Calculated properties

When cubic SnIrMg (space group #216) is calculated with r2SCAN, the formation enthalpy is -0.4 eV atom⁻¹.

We ran isotropic Eliashberg theory in PBEsol on CaLaMg2 (space group Fm-3m) and found that its isotropic Eliashberg Tc is 0.3 K.

We ran r2SCAN on titanium dioxide(B) (space group #12) and found that its formation enthalpy is -3.3 eV atom⁻¹. Experimentally, TiO2 (rutile, P42/mnm) has a formation enthalpy of -932 kJ/mol, or -3.22 eV/atom (298 K).

When monoclinic Ca2TlSbTe4 (space group #15) is calculated with r2SCAN+rVV10, the atomic volume is 33 A^3/atom.

When CsRh2As2 (space group I4/mmm) (wavelength: 633, thickness: 10) is calculated with r2SCAN+rVV10, the minimum ħω_p over polarizations is 1.50 eV, the R at 633 nm is 33 %, the −ε1/ε2 at 633 nm is 0.00, the CIELAB lightness is 69, the redness (a*) is -5 and the CIE b* is 0.00.

When cubic magnesium telluride (space group #216) is calculated with r2SCAN, the atomic volume is 34 A^3/atom. In the lab, MgTe (P63mc) shows a volume of 32.42 Å³/atom (diffraction).

When rhombohedral BaSi4 (space group #166) is calculated with r2SCAN, the total magnetic moment per atom is 0.0 μB per atom.

We ran phonons alone in PBEsol, at 300 K on hexagonal ZnCuSr2Si2 (space group #187) and found that its 300 K mean free path of conduction electrons is 14.2 nm.

When RbNbCl6 (space group R-3) is calculated with r2SCAN+rVV10, the calculated energy band gap is 2.5 eV.

When monoclinic FeKSe2 (space group #12) is calculated with r2SCAN, the atomic volume is 29 A^3/atom.

We ran r2SCAN on InTaS2 (space group P-6m2) and found that its r2SCAN resistivity of a square wire of width 8 nm at 300 K is 55.3 μΩ-cm.

We ran r2SCAN, of the electrons alone, at long wavelengths on rhombohedral LaNaSe2 (space group #166) and found that its optical anisotropy Δn is 0.258 and its refractive index is 2.318.

We ran HSE06 on monoclinic GaCsTe2 (space group #15) and found that its calculated Eg^dir is 2.38 eV.

We ran r2SCAN on orthorhombic calcium thiogallate (space group #66) and found that its atomic volume is 22 A^3/atom. In experiments on CaGa2S4 (P21/c), the volume is 22.55 Å³/atom (270 K, diffraction).

When rhombohedral B3AsP2 (space group #160) is calculated with PBE0, the atomic volume is 12 A^3/atom.

When tetragonal PbScCs (space group #129) (temperature: 300, carriers: electrons, doping: 19) is calculated with derived from HSE06 and from r2SCAN's bands with HSE06's correction to the gap (with spin-orbit coupling), the calculated Eg^SOC is 1.01 eV.

We ran a learned potential, which relaxed it where DFT didn't on HfSb (space group P6/mmm) and found that its volume V from ML-potential-only geometry optimization is 24.92 A^3/atom, its formation energy after relaxation with a machine-learned potential only is -0.464 eV atom⁻¹ and its distance to the convex hull for the structure optimised solely with a machine-learnt potential is 257 meV atom⁻¹.

We ran the Bethe-Salpeter equation (on r2SCAN's bands) on tetragonal CaRb2H4 (space group #139) and found that its Bethe-Salpeter binding energy Eb of the first singlet exciton is 1.117 eV, its splitting between the lowest singlet and the lowest bright exciton is 0.000 meV, its energy difference ΔE between the first non-dark singlet state and the lowest singlet state is 0.000 meV, its total oscillator strength of the first bright excitonic transition is 3.42 per nm³, its oscillator strength f of the lowest-energy bright exciton, maximized over light polarization is 5.1 per nm³ and its singlet–triplet energy gap ΔEST is 404.6 meV.

We ran PBEsol on fluorite-type purple plague and found that its total magnetic moment per atom is 0.0 μB per atom.

We ran r2SCAN on Li3NiNCl (space group Pmm2) and found that its formation enthalpy is -0.9 eV atom⁻¹.

We ran r2SCAN on KGaO2 (space group Ima2) (remark: without LO-TO splitting) and found that its highest phonon wavenumber at q = 0 (without LO–TO splitting) is 823 cm-1.

We ran r2SCAN on orthorhombic lithium zinc vanadate (space group #63) and found that its optical dielectric constant is 3.71, its lowest optical phonon frequency ω_opt(Γ) is 43 cm-1, its highest Γ-point phonon frequency including LO–TO splitting is 941 cm-1, its wavenumber of the lowest infrared-active vibration is 91 cm-1 and its birefringence in the static limit is 1.21.

We ran r2SCAN on LiGaGeSe4 (space group I-4) and found that its atomic volume is 25 A^3/atom.

When tetragonal MgKSb (space group #129) is calculated with evGW0 from r2SCAN, the evGW0 direct band gap is 2.47 eV.

When InHfS3Cl (space group Pmma) is calculated with HSE06, the calculated Eg^dir is 2.35 eV.

We ran r2SCAN+rVV10 on TlBiF6 (space group R-3) and found that its atomic volume is 16 A^3/atom.

When triclinic Pb2Rb2Si4O11 (space group #2) is calculated with r2SCAN, the atomic volume is 17 A^3/atom.

We ran r2SCAN+rVV10 on rhombohedral Bi2Au3K3 (space group #166) and found that its total magnetic moment per atom is 0.0 μB per atom.

We ran r2SCAN on tetragonal MoAgCsO4 (space group #82) and found that its total magnetic moment per atom is 0.0 μB per atom.

When PdBe5 (space group F-43m) (wavelength: 633, thickness: 10) is calculated with r2SCAN, from the optical spectrum, the free-carrier plasma frequency ωp is 3.27 eV.

When orthorhombic HgNaI (space group #63) is calculated with r2SCAN+rVV10, from the optical spectrum, the free-carrier plasma frequency ωp is 2.32 eV.

When orthorhombic Ra3SiO (space group #62) (temperature: 300) is calculated with r2SCAN+rVV10, the lattice contribution to the thermal conductivity at 300 K, maximized over direction (Boltzmann equation, r2SCAN functional) is 1.17 W/m·K, the isotopically pure average lattice thermal conductivity at 300 K (r2SCAN, BTE) is 1.11 W/m·K, the mean relative phonon linewidth at 300 K (dispersion-corrected r2SCAN) is 5.3 %, the relative coherence contribution to the lattice thermal conductivity at 300 K (dispersion-corrected r2SCAN) is 20 %, the τ_4ph⁻¹/τ_tot⁻¹ for heat-carrying modes (r2SCAN-BTE, T = 300 K) is 11 % and the phonon mean free path at 50% cumulative lattice thermal conductivity at 300 K (BTE, r2SCAN) is 9.8 nm.